alpha-lead(II) oxide was studied in GLLB-SC, where its electron effective mass equals 0.37 m₀. Within PBE, hexagonal cesium magnesium chloride (P6_3/mmc) is found to have a cell volume per atom of 30.1 Å³/atom. Within PBE+D3, cubic potassium zinc fluoride (-1% uniaxial strain along [001]) is found to have a calculated band gap of 3.68 eV. Within PBEsol, orthorhombic NiGe (Pnma) is found to have a near-Fermi-level density of states (DOS, window half-width ≈ 0.2 eV) of 0.269 states/eV per atom. HfAu2S3 (Cc) was studied in PBE, where its formation energy per atom equals -0.68 eV/atom. CuHf (R-3m) was studied in PET-OMAD-S (machine-learned potential), where its VRH shear modulus G equals 29.54 GPa, its VRH Young's modulus equals 81.11 GPa, its total-energy difference E − E_Cm equals 287.2 meV/atom, its isotropic Poisson ratio (VRH) equals 0.373, its longitudinal acoustic velocity (polycrystalline average) equals 3.519 km/s and its isotropic aggregate VS equals 1.584 km/s. AlCu2Ni (R-3m) was studied in PET-OMat-S (machine-learned potential), where its bulk modulus K equals 138 GPa. WC-type vanadium nitride was studied in CHGNet 0.3.0 (machine-learned potential), where its lowest zone-center optical phonon frequency (negative if imaginary) equals 336.4 cm-1. Sn2Pd3Ag3 (Pmm2) was studied in PET-OMat-S (machine-learned potential), where its bulk modulus K equals 111 GPa. Within HSEsol, cesium magnesium fluoride (Pm-3m) (-3% uniaxial strain along [111]) is found to have a calculated direct band gap of 8.909 eV. Within MACE-MPA-0 (machine-learned potential), Al2GaAs3 (I-4m2) (-1% biaxial strain in the (001) plane) is found to have an E_strained − E_unstrained of 1.376 meV/atom and an avg. in-plane stress (+ = tension) of -0.942 GPa. Within PBE, CaFe4O8 (R-3m) is found to have a near-Fermi-level density of states (DOS, window half-width ≈ 0.4 eV) of 0.652 states/eV per atom, a spin polarization P close to the Fermi level of -99.50 % and a maximum site-projected spin moment of 1.433 μB. AlB2-type tantalum diboride was studied in CHGNet 0.3.0 (machine-learned potential), where its lowest zone-center optical phonon frequency (negative if imaginary) equals -107.6 cm-1. cubic perovskite lead zirconate was studied in AM05, where its calculated direct band gap equals 2.381 eV. CrMoSe6 (Pm) was studied in LDA+U (remark: doubtful), where its near-Fermi-level density of states (DOS, window half-width ≈ 0.2 eV) equals 0.269 states/eV per atom. rutile-type zirconia (P4_2/mnm) (+1% biaxial strain in the (001) plane, other dimensions held) was studied in PBE, where its calculated band gap equals 3.58 eV. As measured, unstrained ZrO2 (P21/c) has a band gap of 5.5 eV. TiGeSi2N4O2 (P1) was studied in PBEsol, where its lattice constant a equals 5.069 Å, its b lattice parameter equals 5.491 Å, its c-axis lattice parameter equals 5.508 Å, its ρ_calc equals 3.229 g/cm^3, its ⟨dNN⟩ equals 1.711 Å and its shortest Ti–neighbor distance in the first coordination shell equals 1.811 Å. Sn2CuAgNi4 (R-3m) was studied in PBEsol, where its formation energy per atom equals -0.14 eV/atom. Within PBEsol, a two-dimensional crystal of zirconium pentatelluride (+0.75% biaxial strain in its plane) is found to have a work function of 4.51 eV. Ta2W3Re (Cmm2) was studied in PBEsol, where its ρ_calc equals 18.93 g/cm^3, its ⟨dNN⟩ equals 2.709 Å, its lattice constant a equals 3.169 Å, its b lattice parameter equals 4.532 Å, its c-axis lattice parameter equals 13.44 Å and its average distance from the Re site to its 8 nearest neighbors equals 2.731 Å. Within PBEsol, ilmenite-type LiNbO3 (R-3) (-1.5% biaxial strain in the (0001) plane) is found to have a lattice constant a of 5.115 Å, a c-axis lattice parameter of 14.23 Å, a ρ_calc of 4.567 g/cm^3, a ⟨dNN⟩ of 1.922 Å, a shortest Li–neighbor distance in the first coordination shell of 2.098 Å and a longest Li bond length in the first coordination shell of 2.213 Å. As measured, unstrained LiNbO3 (R-3) has a = 5.212, c = 14.356 Å (diffraction). As measured, unstrained LiNbO3 (point group 3m, R3c) has a density of 4.7 g/cm³ (single crystal). ordered Sn0.5Ge0.5N (Ima2) (-0.75% biaxial strain in the (001) plane) was studied in LDA, where its directionally averaged hole effective mass (harmonic mean) equals 0.616 m₀. In4GaP4As (Cm) (-1% biaxial strain in the (001) plane) was studied in SevenNet-l3i5 (machine-learned potential), where its cell volume per atom equals 25.6 Å³/atom. Within PET-OMat-S (machine-learned potential), Mn3CoTe4 (P-3m1) (remark: not the ground state) is found to have a VRH shear modulus G of 25.55 GPa, a VRH Young's modulus of 65.21 GPa, a c11 of 79.29 GPa, a c12 of 29.88 GPa, a c13 of 35.40 GPa and a c33 of 76.78 GPa.